First-principles data

DFT-LDA run on orthorhombic tridymite (SiO2) [C2221], (110) surface, 4.4 Å film finished: theoretical Eg (direct) = 5.588 eV [experiment: bulk SiO2 (P42/mnm): optical gap = 8.75 eV (single crystal, 290 K, optical absorption threshold)]
r2SCAN+rVV10 run on HfSSe [C2/m], atomically thin sheet, 3-layer slab finished: theoretical Eg (direct) = 0.993 eV